chromium thiophosphate, 2D sheet, ε<sub>biax</sub> = +0.5% in plane by PBEsol -> magnetic moment 0.50 Bohr magnetons per atom
intermetallic CoAg (R-3m), at a pressure of 6 GPa by PBE -> magnetic moment 0.85 Bohr magnetons per atom
iron antimonate (F222) by HSE06 -> magnetic moment 0.00 Bohr magnetons per atom
ferric oxide (R-3c) by PBEsol -> magnetic moment 0.40 Bohr magnetons per atom [lab value: Fe2O3 (γ (spinel structure), Fd-3m): saturation moment per atom 0.472 μB (1.3 to 4.2 K, ballistic magnetisation)]
titanium manganese indium antimonide (Ti<sub>3</sub>Mn<sub>3</sub>InSb) (Amm2), under biaxial strain of +2.4% in the (001) plane by AM05 (remark: doubtful) -> magnetic moment 0.60 Bohr magnetons per atom
tetrataenite (NiFe), under biaxial strain of +1% in the (001) plane by LDA -> magnetic moment 1.57 Bohr magnetons per atom [lab value: unstrained Fe0.5Ni0.5 (alloy, Fm-3m): saturation moment per atom 1.56 μB (single crystal, 300 K, disordered, volume magnetization)]
CrFeAs2 (Pmc21) by PBE -> magnetic moment 0.55 Bohr magnetons per atom
FeSi (P63/mmc), started as NiAs type by LDA -> magnetic moment 0.44 Bohr magnetons per atom [lab value: FeSi (phase not stated): saturation moment per atom 0.1 μB (5 K, disordered alloy, per Fe atom, magnetisation measurements)]
BaTiN2 (P-6m2, No. 187) by LDA (remark: doubtful) -> magnetic moment 0.11 Bohr magnetons per atom
ScLaBiFeO6 (R3) by PBE0 (remark: not the ground state) -> magnetic moment 0.50 Bohr magnetons per atom
hafnium chromium nitride (HfCrN<sub>2</sub>) (P-6m2) by r2SCAN+rVV10 -> magnetic moment 0.54 Bohr magnetons per atom
tungsten manganese silicide (W<sub>2</sub>Mn<sub>3</sub>Si) (P6<sub>3</sub>/mmc), ↑↓↑↓ spin stacking of (0001) planes by r²SCAN -> magnetic moment 0.00 Bohr magnetons per atom
lithium vanadium fluoride (LiVF<sub>5</sub>) (C2/c), moments aligned ferromagnetically by r²SCAN -> magnetic moment 0.14 Bohr magnetons per atom
lanthanum yttrium vanadium oxide (LaYV<sub>2</sub>O<sub>6</sub>) (P4/mmm) by PBE (remark: not the ground state; doubtful) -> magnetic moment 0.26 Bohr magnetons per atom
beta-ferrous sulfate by B3LYP -> magnetic moment 0.67 Bohr magnetons per atom
LaBi2FeO6 (R3) by PBE0 -> magnetic moment 0.50 Bohr magnetons per atom
NaCrSi2O6 (C2/c) by PBE+U -> magnetic moment 0.30 Bohr magnetons per atom
barium iron tin oxide (BaFe<sub>2</sub>SnO<sub>6</sub>) (P4/mmm) by r²SCAN -> magnetic moment 0.75 Bohr magnetons per atom
titanium bismuth iron oxide (TiBi<sub>2</sub>FeO<sub>6</sub>) (C2/m) by PBEsol (remark: doubtful) -> magnetic moment 0.15 Bohr magnetons per atom
cubic perovskite SrFeO3 (Pm-3m) by r²SCAN -> magnetic moment 0.78 Bohr magnetons per atom [lab value: saturation moment per atom 0.7 μB (in a saturating field, 4 K, pulsed-field magnetization along [111])]
intermetallic CoPt<sub>2</sub>Ni (Cmmm), under biaxial strain of +2% in the (010) plane by LDA -> magnetic moment 0.82 Bohr magnetons per atom
LaFeO3 (R3m) by PBE -> magnetic moment 0.00 Bohr magnetons per atom [lab value: LaFeO3 (orthorhombic perovskite, Pnma): saturation moment per atom 0.0088 μB (single crystal, in a saturating field, weak ferromagnetic moment of canted antiferromagnet)]
manganese telluride (Fm-3m) by PBE (remark: not the ground state) -> magnetic moment 2.13 Bohr magnetons per atom
iron cobalt boride (FeCoB<sub>2</sub>) (I-4m2), under biaxial strain of -2.25% in the (001) plane by SCAN -> magnetic moment 0.46 Bohr magnetons per atom